In experiments on Rb2ZrCl6 (Fm-3m), the density is 2.94 g/cm³ (298 K). With DFT-PBEsol, we obtain for Rb2ZrCl6 [R-3, rhombohedral] an a-axis lattice constant of 7.155 angstrom, a lattice parameter c of 17.52 angstrom, a crystal density of 3.046 g/cm^3 and a ⟨dNN⟩ of 2.697 angstrom. With DFT-PBEsol, we obtain for Hf2W3Pt [R-3m] a lowest zone-centre optic mode frequency (negative when imaginary) of 81.93 cm⁻¹. With DFT-r2SCAN, we obtain for pirquitasite (Ag2ZnSnS4) [I-4, tetragonal] (8 GPa) a theoretical Eg (direct) of 1.113 eV. Calculations on Sr2LaAl9 [R-3m, rhombohedral] with DFT-HSE06 (remark: doubtful: it includes the strain energy of another functional's geometry) yield an enthalpy of formation of -0.30 eV per atom. Calculations on Ca3AlGa2Si2NbO14 [C2, monoclinic] with DFT-r2SCAN (remark: doubtful) yield a directional harmonic mean hole mass ⟨1/mh*⟩⁻¹ of 3.517 mₑ. Calculations on cubic antiperovskite Ba3SnO with DFT-PBEsol yield a K0 of 41 GPa. As measured, BN (F-43m) has a volume of 5.91 Å³/atom (diffraction). Calculations on BN [R3m] with MACE-MPA-0 (machine-learned potential) yield an atomic volume of 5.9 Å³ per atom. In the lab, unstrained ZnO (P63mc) shows a band gap of 3.4 eV (298 K). With GLLB-SC, we obtain for rock-salt ZnO [Fm-3m] (+1.8% shear strain between [110] and [001]) a theoretical Eg (direct) of 3.350 eV.